DFT results

GGA-PBEsol run on TaSiC2 (P6_3mc, no. 186), substitutional In impurity at the Si site (In_Si), substituted fraction x = 1/8 finished: density of states within about 0.4 eV of the Fermi level = 0.304 states/eV per atom
MACE-MPA-0 (machine-learned potential) run on anatase titania(110), 9.3 Å thick layer finished: surface energy = 1.10 J/m2; vs experiment: TiO2 (anatase, I41/amd): mean surface energy = 0.7 J/m²
GGA-PBEsol run on ZrWCO (R3m, no. 160), substitutional Ti impurity at the Zr site (Ti_Zr), substituted fraction x = 1/7 finished: density of states within about 0.4 eV of the Fermi level = 0.326 states/eV per atom
DFT-LDA run on GaSe (gallium(II) selenide) (P-6m2, no. 187), ultrathin sheet, 3L finished: ionization energy = 5.47 eV; vs experiment: GaSe (P-6m2): ionisation energy = 5.4 eV (ultraviolet photoemission in ultrahigh vacuum)
vdW-DF run on IrCoSi2(100) (P2_1, no. 4), 13.7 Å thick layer finished: work function = 4.70 eV
GGA-PBEsol run on C5Si (P3m1, no. 156), neutral C interstitial (C_i), +0.75% biaxial strain in the (0001) plane (cubic {111}), 54-atom supercell finished: largest shift of a host atom = 0.473 Å
PBE+D3(BJ) run on TaNbS2Te2 (P-6m2, no. 187), neutral Nb vacancy defect (Vac_Nb), supercell of 24 atoms (remark: doubtful) finished: density of states within about 0.4 eV of the Fermi level = 0.598 states/eV per atom
PBE+rVV10L run on Zn2PBr (R3m), sheet, 1 layer (remark: doubtful) finished: electron affinity = 3.74 eV
rev-vdW-DF2 run on NbWS2Se2 (P-6m2, no. 187), substitutional P impurity at the S site (P_S), substituted fraction x = 1/8 finished: substitution energy = 1.62 eV
PET-OMat-S (machine-learned potential) run on YAg2 (I4/mmm, no. 139), substitutional Sc impurity at the Y site (Sc_Y), substituted fraction x = 1/9 finished: substitution energy = 0.21 eV
PBE+D3(BJ) run on alpha-quartz germanium oxide(0001) (P3_121, no. 152), 9.5 Å thick layer (remark: doubtful: it includes the strain energy of another functional's geometry) finished: surface energy = 1.00 J/m2
GGA-PBE run on HfTi2N3 (R32, no. 155) finished: net magnetic moment = 0.19 μB/atom